{"formula": "BeO", "sg": "P4_2/mnm", "case": "Pt_Be center, 3.12% Pt", "xc": "HSE06", "computed width of the largest electronic gap close to EF [eV]": 2.562, "computed E_LUMO − E_HOMO [eV]": 2.383, "total spin moment per cell [Bohr magnetons]": 2, "highest spin moment of any atom [Bohr magnetons]": 1.122, "lab value": "undoped BeO (wurtzite, P63mc): band gap 10.6 eV"}
{"formula": "Cd4ZnSTe4", "sg": "Cm", "case": "As_Te center (site 2 of 4), 1 in 12", "xc": "HSE06", "computed width of the largest electronic gap close to EF [eV]": 1.256, "computed E_LUMO − E_HOMO [eV]": 0.000}
{"formula": "Mg2LaZnP3", "sg": "P63/mmc", "case": "Sb substituting for P (3-fold site), 1 in 18", "xc": "HSE06", "computed width of the largest electronic gap close to EF [eV]": 1.061, "computed E_LUMO − E_HOMO [eV]": 1.061}
{"formula": "ZnIn2GeO6", "sg": "C2/m", "case": "Ge_In× center, 40-atom cell", "xc": "OFR2", "computed width of the largest electronic gap close to EF [eV]": 0.652, "computed E_LUMO − E_HOMO [eV]": 0.000}
{"formula": "In4ClI3", "sg": "Cmmm", "xc": "r²SCAN", "computed width of the largest electronic gap close to EF [eV]": 1.227, "computed E_LUMO − E_HOMO [eV]": 1.227}
{"formula": "BiSBr", "sg": "P2_1/m", "xc": "TASK", "computed width of the largest electronic gap close to EF [eV]": 2.469, "computed E_LUMO − E_HOMO [eV]": 2.469, "lab value": "BiSBr (Pnma): band gap 1.95 eV (experimental value quoted from Springer Materials)"}
{"formula": "In3AlN4", "sg": "Pm", "case": "neutral In vacancy (site 6 of 6), 32-atom cell", "xc": "HSE06", "computed width of the largest electronic gap close to EF [eV]": 1.016, "computed E_LUMO − E_HOMO [eV]": 1.016, "total spin moment per cell [Bohr magnetons]": 3, "highest spin moment of any atom [Bohr magnetons]": 0.747}
{"formula": "SnSe", "case": "Sb substituting for Sn in a sheet, 1 in 18", "xc": "r²SCAN", "remark": "doubtful: the cells may differ in a second way, such as a distortion that only some of them made, so their differences needn't come from the stated change", "computed width of the largest electronic gap close to EF [eV]": 0.907, "computed E_LUMO − E_HOMO [eV]": 0.198}
{"formula": "NaIO3", "sg": "Pnma", "case": "V_O× center (site 2 of 2), 40-atom cell", "xc": "HSE06", "computed width of the largest electronic gap close to EF [eV]": 3.753, "computed E_LUMO − E_HOMO [eV]": 3.753}
{"formula": "MgTe", "sg": "R3m", "xc": "r²SCANh", "computed width of the largest electronic gap close to EF [eV]": 3.656, "computed E_LUMO − E_HOMO [eV]": 3.656, "lab value": "MgTe (F-43m): band gap 3.5 eV (quoted in the Experimental column of Table 1)"}
{"formula": "Y4S3O4", "sg": "Amm2", "case": "As_O center (site 2 of 3), 1 in 12", "xc": "CAM-B3LYP", "remark": "doubtful", "computed width of the largest electronic gap close to EF [eV]": 3.551}
{"formula": "NaGeSb", "sg": "P63mc", "xc": "HSE06", "computed width of the largest electronic gap close to EF [eV]": 0.366, "computed E_LUMO − E_HOMO [eV]": 0.366}
{"formula": "γ-Sr2GeSe4", "xc": "HISS", "computed width of the largest electronic gap close to EF [eV]": 3.220, "computed E_LUMO − E_HOMO [eV]": 3.220, "lab value": "band gap 2.0 eV (optical)"}
{"formula": "KIBr2", "sg": "R-3m", "case": "V_Br× center, 28-atom cell", "xc": "RS-DDH", "remark": "doubtful", "computed width of the largest electronic gap close to EF [eV]": 3.159}
{"formula": "ScAlN2", "sg": "P2/m", "case": "Zn_Al center (site 1 of 3), 1 in 8", "xc": "HSE06", "computed width of the largest electronic gap close to EF [eV]": 1.924, "computed E_LUMO − E_HOMO [eV]": 0.000}
{"formula": "Ba2Sc2O5", "sg": "Pbam", "xc": "HSE06", "computed width of the largest electronic gap close to EF [eV]": 4.183, "computed E_LUMO − E_HOMO [eV]": 4.183}
{"formula": "Zn7S4Se3", "sg": "R3m", "xc": "HSEsol", "computed width of the largest electronic gap close to EF [eV]": 2.566, "computed E_LUMO − E_HOMO [eV]": 2.566}
{"formula": "kieserite-type H2MnSeO5", "case": "V_Mn× center, 36-atom cell", "xc": "DD-RSH-CAM", "remark": "not the ground state; doubtful", "computed width of the largest electronic gap close to EF [eV]": 4.659}
{"formula": "Li2CrCl4", "sg": "C2/c", "case": "neutral O interstitial, 28-atom cell", "xc": "HSE06", "remark": "not the ground state; doubtful", "computed width of the largest electronic gap close to EF [eV]": 2.104}
{"formula": "RbBe2F5", "sg": "C2", "case": "H_i× center, 32-atom cell", "xc": "HISS", "computed width of the largest electronic gap close to EF [eV]": 7.109, "computed E_LUMO − E_HOMO [eV]": 7.109, "total spin moment per cell [Bohr magnetons]": 1, "highest spin moment of any atom [Bohr magnetons]": 0.829}
{"formula": "Pb3Cd4S5Se2", "sg": "P1", "case": "Al_Pb center (site 3 of 3), 1 in 6", "xc": "MS1", "computed width of the largest electronic gap close to EF [eV]": 0.875, "computed E_LUMO − E_HOMO [eV]": 0.000}
{"formula": "beta-V2O5", "sg": "P2_1/m", "case": "Ge_O center (site 5 of 5), 1 in 20", "xc": "HSE06+D3(BJ)", "remark": "doubtful", "computed width of the largest electronic gap close to EF [eV]": 1.023, "lab value": "undoped V2O5 (orthorhombic alpha-V2O5, Pmmn): optical gap 2.47 eV (powder, UV-Vis absorption)"}
{"formula": "CaB2H8", "sg": "P4_2/m", "case": "Mg_Ca center, 1 in 4", "xc": "PBEsol", "computed width of the largest electronic gap close to EF [eV]": 4.599, "computed E_LUMO − E_HOMO [eV]": 4.599}
{"formula": "BaGa4O7", "sg": "Pmn2_1", "case": "Ge_Ga center (site 2 of 2), 1 in 16", "xc": "HSE06", "computed width of the largest electronic gap close to EF [eV]": 4.340, "computed E_LUMO − E_HOMO [eV]": 0.000}
{"formula": "Cs4AgI3", "sg": "Cmmm", "xc": "HSE06", "computed width of the largest electronic gap close to EF [eV]": 2.633, "computed E_LUMO − E_HOMO [eV]": 2.633}
{"formula": "Sb2AsS2", "sg": "C2/m", "case": "Zn substituting for S (3-fold site), 12.5% Zn", "xc": "HSE06+D3", "computed width of the largest electronic gap close to EF [eV]": 0.736, "computed E_LUMO − E_HOMO [eV]": 0.736}
{"formula": "double perovskite MgLa2GeO6", "xc": "DD-RSH-CAM", "computed width of the largest electronic gap close to EF [eV]": 7.245, "computed E_LUMO − E_HOMO [eV]": 7.245}
{"formula": "Cd4ZnS4Se", "sg": "Imm2", "case": "In_Cd center (site 4 of 4), 1 in 12", "xc": "HSE06", "computed width of the largest electronic gap close to EF [eV]": 1.603, "computed E_LUMO − E_HOMO [eV]": 0.000}
{"formula": "PtN2O2", "sg": "R-3m", "case": "Au_Pt center, 1 in 7", "xc": "DD-RSH-CAM", "remark": "doubtful", "computed width of the largest electronic gap close to EF [eV]": 2.208}
{"formula": "Cd6STe5", "sg": "C222", "case": "S_Te× center (site 1 of 3), 24-atom cell", "xc": "evGW0@r²SCAN", "computed width of the largest electronic gap close to EF [eV]": 1.160, "computed E_LUMO − E_HOMO [eV]": 1.160}
{"formula": "ZnGeO3 ilmenite", "case": "Rh_Ge center, 1 in 8", "xc": "HSE06", "computed width of the largest electronic gap close to EF [eV]": 2.024, "computed E_LUMO − E_HOMO [eV]": 1.757, "total spin moment per cell [Bohr magnetons]": 1, "highest spin moment of any atom [Bohr magnetons]": 0.720}
{"formula": "Sc2CdSe4", "sg": "I41/amd", "case": "Pb substituting for Sc, 1 in 8", "xc": "HSE06", "computed width of the largest electronic gap close to EF [eV]": 0.569, "computed E_LUMO − E_HOMO [eV]": 0.000}